DFT results

Within r2SCAN meta-GGA, Ca3Ag3Sb2As in P-62m is found to have a theoretical E_g of 0.0 eV.
Within PET-OMat-S (machine-learned potential), the (11-20) face of GaAl2P3 in P3m1 (slab thickness = 5.8 Å) is found to have a surface formation energy of 0.9 J/m2.
A sheet of Ga2TeSe was studied in HSEsol (remark: doubtful), where its electron affinity χ equals 3.8 eV.
The (110) surface of zinc-blende InP in F-43m (12.6 Å film) was studied in r2SCAN meta-GGA, where its ionization potential (IP) equals 5.4 eV. Measurements on the (110) surface of InP (F-43m) find an ionisation energy of 5.85 eV ((110) face, photoemission).
Within DFT (PBEsol), the (010) surface of MgZnO2 in Cm (4.9 Å film) is found to have a mean NN distance of 1.901 Å, a z_max − z_min of the slab's atomic positions of 3.277 Å and a shortest nearest-neighbor distance of 1.852 Å.
Within PBE+D3(BJ), the neutral Se vacancy (VSe) (site 3 of 6) in HfTaSe3Te in Pm (periodic cell with 24 atoms) is found to have a DOS near E_F (about ±0.4 eV) of 0.458 states/eV per atom.
Within PBE+D3(BJ), a W-for-Mo substitution (WMo) (next to 6 Te) in MoSeTe in P-6m2 (1 in every 8 substituted) is found to have a unit-cell parameter a of 3.380 Å, a c lattice constant of 13.18 Å, a doped-site bond distance d_avg, averaged over the 6 nearest neighbours of 2.700 Å and a ΔV_atom/V_atom of 0.068 %.
Within PW91, a two-dimensional crystal of 1T-FeCl2 in P-3m1 (2-layer slab) is found to have a net spin moment of 1.3 μB per atom.